DFT results

| compound | symmetry | system | method | remark | result | expt. |
|---|---|---|---|---|---|---|
| LiPbBr3 | No. 11 | Pb-site Cu, 1 in 6 | DD-r2SCANH | doubtful | computed largest eigenvalue gap in the neighborhood of the Fermi level 3.329 eV | - |
| post-perovskite magnesium metasilicate | - | - | GW (G0W0 from r2SCAN) | - | computed largest eigenvalue gap in the neighborhood of the Fermi level 7.872 eV; computed energy gap between occupied and unoccupied states 7.872 eV | MgSiO3 (enstatite, Pbca): band gap 8.8 eV (300 K, normal-incidence specular reflectance) |
| FrPbF3 | No. 161 | - | r2SCAN+rVV10 | - | computed largest eigenvalue gap in the neighborhood of the Fermi level 3.607 eV; computed energy gap between occupied and unoccupied states 3.607 eV | - |
| Bi2Si3O9 | No. 176 | Bi-site Li, 1 in 4 | DFT-PBEsol | - | computed largest eigenvalue gap in the neighborhood of the Fermi level 2.445 eV; computed energy gap between occupied and unoccupied states 0.752 eV | - |
| CaMoO4 (calcium molybdenum oxide) | No. 12 | Ca-site Na (site 1 of 2), 1 in 4 | DD-r2SCANH | - | computed largest eigenvalue gap in the neighborhood of the Fermi level 4.062 eV; computed energy gap between occupied and unoccupied states 2.673 eV; net spin magnetization integrated over the cell 1 μB; largest single-site spin moment (m_max) 0.393 μB | undoped CaMoO4 (I41/a): band gap 3.87 eV (powder, optical band gap) |
| WSe2 (tungsten(IV) selenide) | - | W-site Ta in a sheet, 1 in 12 | DFT-HSE06 | - | computed largest eigenvalue gap in the neighborhood of the Fermi level 1.910 eV; computed energy gap between occupied and unoccupied states 0.000 eV | - |
| GeBi2Te4 | R-3m | - | DFT-HSE06 | - | computed largest eigenvalue gap in the neighborhood of the Fermi level 0.939 eV; computed energy gap between occupied and unoccupied states 0.939 eV | band gap 0.18 eV |
| ordered Cd0.75Zn0.25S0.25Se0.75 | No. 6 | - | DFT-HSE06 | - | computed largest eigenvalue gap in the neighborhood of the Fermi level 1.627 eV; computed energy gap between occupied and unoccupied states 1.627 eV | - |